Simulation summary

Within DFT-r2SCAN, Hf3ZnN in Cmcm is found to have a density of states at the Fermi level with spin-orbit coupling of 0.61 per eV per atom and a binding energy per atom relative to free atoms (SOC included) of 5.85 eV/atom.

Within DFT-r2SCAN, Er4Si2O7S3 in #141 is found to have an Er 5d orbital occupancy per atom of 1.4, a barycentre of the filled part of the Er 5d band referenced to the valence band edge E_v of -4.09 eV, a Si 3p orbital occupancy per atom of 0.9, a barycentre of the filled part of the Si 3p band referenced to the valence band edge E_v of -6.49 eV, an O 2p orbital occupancy per atom of 5.0 and a barycentre of the filled part of the O 2p band referenced to the valence band edge E_v of -4.86 eV.

Within DFT-r2SCAN, Y3RhPtIn3Ge in P-6 is found to have a main component V_zz of the EFG tensor at Y of -1.79 ×10²¹ V/m², a η_Q(Y) of 0.76, a main component V_zz of the EFG tensor at Rh of 5.59 ×10²¹ V/m², a η_Q(Rh) of 0.00, a main component V_zz of the EFG tensor at In of 12.1 ×10²¹ V/m² and a η_Q(In) of 0.01.

Within DFT-r2SCAN, ScIr2Sn2 intermetallic in #59 is found to have a Sn 5p orbital occupancy per atom of 2.7 and a centre of gravity of the occupied Sn 5p states with respect to the Fermi energy of -3.81 eV.

Within DFT-r2SCAN, the magnesium iron ruthenium phosphide MgFe3Ru3P4 in #187 is found to have a main component V_zz of the EFG tensor at Ru of 6.14 ×10²¹ V/m², a η_Q(Ru) of 0.85, an absolute value of the nuclear quadrupole coupling constant of ruthenium of 68.3 MHz and a maximum ruthenium nuclear quadrupole resonance (NQR) frequency of 18.5 MHz.

CaScB12 in P4/mmm was studied in DFT-r2SCAN, where its unscreened free-carrier plasma energy ħω_p equals 3.08 eV, its minimum unscreened plasma energy over polarizations equals 2.37 eV, its lowest plasmon energy ħω_pl equals 1.16 eV, its width of the transparency window above the plasmon equals 0.27 eV, its fraction of incident sunlight absorbed by an opaque specimen equals 65 % and its fraction of daylight transmitted by a 10-nm-thick film equals 48 %.

Within DFT-r2SCAN, Sc3Se in I-4 is found to have a formation energy per atom of -0.83 eV/atom.

Cs5AsS4Cl2 in #38 was studied in r2SCAN+rVV10, where its calculated minimum vertical gap between the valence and conduction bands equals 2.56 eV.

Within r2SCAN+U, LiAc3Co2O9 in P-3m1 is found to have a Co 3d orbital occupancy per atom of 6.9, a barycentre of the filled part of the Co 3d band referenced to the valence band edge E_v of -3.51 eV, an Ac 6d orbital occupancy per atom of 1.0, a barycentre of the filled part of the Ac 6d band referenced to the valence band edge E_v of -2.49 eV, an Ac 5f orbital occupancy per atom of 0.4 and a barycentre of the filled part of the Ac 5f band referenced to the valence band edge E_v of -2.17 eV.

Within DFT-r2SCAN, La2InGa2 intermetallic in #127 is found to have a plasma frequency of 2.66 eV, a √⟨v_F²⟩ of 3.20 ×10⁵ m/s, a ρ_0λ product of 24.3 ×10⁻¹⁶ Ω m², a smallest principal plasma frequency of 2.66 eV, a plasma frequency along the direction where it is highest of 2.67 eV and a product of resistivity and electron mean free path along the most favourable axis of 22.0 ×10⁻¹⁶ Ω m².

Within DFT-r2SCAN, Sr3Au8Ga3 intermetallic in #12 is found to have a maximum ρλ over the transport axes of 26.8 ×10⁻¹⁶ Ω m².

Within DFT-HSE06, BGGSe in #15 is found to have a calculated minimum vertical gap between the valence and conduction bands of 2.28 eV and a calculated band gap with SOC of 2.28 eV. As measured, BaGa2GeSe6 (R3) has a band gap of 2.38 eV. As measured, BaGa2GeSe6 (alloy, R3) has a band gap of 2.22 eV.